Calculated properties

With MACE-MPA-0+D3(BJ) (machine-learned potential), we obtain for LaLuAl2O6 in R32 a lowest zone-center optical phonon frequency (negative if imaginary) of -107.1 cm^-1.
Calculations on InGa$_2$B$_3$N$_6$ in P3m1, #156 (at 4.5 GPa) with PET-MAD-S 1.6 (machine-learned potential) yield an average volume per atom of 9.0 A^3/atom.
Calculations on Ba$_2$BiTaO$_6$ in Amm2, #38 (started as Amm2) with DFT-PBEsol (remark: doubtful) yield an electron effective mass of 7.27 mₑ.
Calculations on RbPbI$_2$Br in P4/mmm, #123 (at 1 GPa) with PET-OMAD-S (machine-learned potential) (remark: without LO-TO splitting) yield a highest optical phonon frequency at Γ of 122 cm^-1.
With DFT-PBE, we obtain for Ga2AlN3 in P-3m1 a mass density of 6.197 g/cm3, an average nearest-neighbor distance ⟨d$_{NN}$⟩ of 2.091 Å, a unit cell dimension a of 2.974 Å, a c lattice constant of 7.292 Å and a mean Ga-site bond distance (CN = 6) of 2.124 Å.
With rev-vdW-DF2, we obtain for InB$_2$N$_3$ in P3m1, #156 a DOS near E$_F$ (about ±0.4 eV) of 0.202 states/eV per atom.
Calculations on CoGe$_2$ (cobalt digermanide) in Cmce, #64 (at 8 GPa) with DFT-PBEsol yield a unit cell dimension a of 10.60 Å, a length of lattice vector b of 5.510 Å, a c lattice constant of 5.511 Å, a mass density of 8.428 g/cm3, an average nearest-neighbor distance ⟨d$_{NN}$⟩ of 2.405 Å and a minimum first-shell distance around Ge of 2.398 Å. Measurements on CoGe2 (face-centered orthorhombic) at ambient pressure find a density of 7.5 g/cm³.
With HSE06@PBE, we obtain for SrPbAl4Te8 in P422, No. 89 a theoretical electronic band gap of 2.06 eV.
Calculations on HfSnO$_4$ in P4/mmm, #123 (at 4 GPa) with GW (G0W0@LDA) yield a theoretical electronic band gap of 2.25 eV.
With PW91, we obtain for Zn$_3$Bi$_2$ in Pn$\bar{3}$m, #224 (at 6 GPa) (remark: doubtful) a DOS near E$_F$ (about ±0.2 eV) of 0.253 states/eV per atom.
Calculations on a 2D slab of ReWSe$_4$ with DFT-PBE yield a DOS near E$_F$ (about ±0.2 eV) of 0.283 states/eV per atom.
Calculations on a 2D slab of HfZrVSe$_6$ (+2% biaxial strain in its plane) with DFT-PBE yield a DOS near E$_F$ (about ±0.2 eV) of 0.460 states/eV per atom, a degree of spin polarisation around E$_F$ of 15.84 % and a maximum local spin moment of 2.392 μ_B.
With DFT-PBEsol, we obtain for SrCd$_2$As$_2$ in P$\bar{3}$m1, #164 (+2.4% biaxial strain in the (0001) plane) an elastic strain energy of 9.525 meV/atom and a ⟨σ$_∥$⟩ (tension positive) of 2.565 GPa.
Calculations on FePd (iron palladium) in R$\bar{3}$m, #166 with DFT-PBEsol yield a magnetization M of 1.59 μB per atom. In the lab, Fe0.5Pd0.5 (alloy, Fm-3m) shows a saturation moment per atom of 1.604 μB.
With DFT (LDA), we obtain for α-PbO2-type stannic oxide a theoretical lowest direct bandgap of 1.180 eV. As measured, SnO2 (Pbcn) has a band gap of 3.74 eV (film, optical transmission).
Calculations on MgMn$_2$SbBi in P3m1, #156 with DFT-r2SCAN yield a magnetization M of 0.03 μB per atom.
With mBJ, we obtain for ordered Cd$_{0.875}$Zn$_{0.125}$S in P3m1, #156 (+1.6% biaxial strain in the (11-20) plane) a theoretical lowest direct bandgap of 2.632 eV.
With PET-OMAD-S (machine-learned potential), we obtain for Sn$_2$Si$_3$CGe$_4$ in Imm2, #44 (remark: without LO-TO splitting) a highest optical phonon frequency at Γ of 500 cm^-1.
Calculations on Ge2CO2 in I-4m2 with SevenNet-l3i5+D3(BJ) (machine-learned potential) (remark: doubtful: it relaxed to a cell whose proportions differ from the given one's by over 8%; without LO-TO splitting) yield a highest optical phonon frequency at Γ of 692 cm^-1.
With DFT-PBEsol, we obtain for ordered CdS$_{0.1}$Se$_{0.8}$Te$_{0.1}$ in Cm, #8 a mean Cd-site bond distance (CN = 4) of 2.645 Å.
Calculations on ZnSnO$_3$ (zinc metastannate) in C2/m, #12 (at 6 GPa) with rigid-ion Morse (force field) yield an average volume per atom of 11.7 A^3/atom.
With SCAN, we obtain for InSc3Al2N6 in P3m1 (on the lattice of InGa3Al2N6) a theoretical electronic band gap of 2.38 eV.
Calculations on B20 PtAl in P2$_1$3, #198 with vdW-DF-C09 yield a theoretical electronic band gap of 0.00 eV. Experimentally, it has a band gap of 0 eV (a metal, no gap).
With DFT-PBE, we obtain for Mo (molybdenum) (started as Fmmm) a DOS near E$_F$ (about ±0.2 eV) of 0.623 states/eV per atom, a ⟨v$_F$⟩ of 7.707 10⁵ m/s and an E − E$_{bcc}$ of 0.24 meV/atom.
Calculations on InTaCl$_8$ in P2, #3 with PBE+D3(BJ) (remark: doubtful) yield an electron effective mass of 2.18 mₑ.
Calculations on ordered Si$_{0.5}$Ge$_{0.5}$ in Cm, #8 with MS2 (remark: doubtful: it includes the strain energy of another functional's geometry) yield an E$_{form}$ of 0.04 eV per atom.
Calculations on ordered Ge$_{0.25}$Si$_{0.75}$C in P3m1, #156 with PET-OMat-S+D3(BJ) (machine-learned potential) yield a K$_0$ of 208 GPa.
With SevenNet-0 (machine-learned potential), we obtain for CoCuSbP in P3m1 (-1% biaxial strain in the (11-20) plane) an average volume per atom of 15.6 A^3/atom.
Calculations on TiMoC in P3m1 (+1% uniaxial strain along [0001]) with MACE-MPA-0 (machine-learned potential) yield an elastic strain energy of 1.423 meV/atom and a uniaxial stress σ (positive in tension) of 3.714 GPa.
With SevenNet-0+D3(BJ) (machine-learned potential), we obtain for Sc$_2$AsPO$_8$ in I$\bar{4}$m2, #119 (+3% uniaxial strain along [100], other dimensions held) an elastic strain energy of 7.062 meV/atom and a uniaxial stress σ (positive in tension) of 6.331 GPa.
With DFT-HSE06, we obtain for LaDyAl$_2$O$_6$ in R32, #155 a theoretical electronic band gap of 5.08 eV.
Calculations on ZnAl$_2$S$_4$ (zinc thioaluminate) in I$\bar{4}$, #82 with DFT-r2SCAN yield a mass density of 2.826 g/cm3, an average nearest-neighbor distance ⟨d$_{NN}$⟩ of 2.269 Å, a unit cell dimension a of 5.303 Å, a c lattice constant of 10.35 Å and a mean Al-site bond distance (CN = 4) of 2.258 Å. In experiments on ZnAl2S4 (wurtzite, P63mc), the density is 2.65 g/cm³.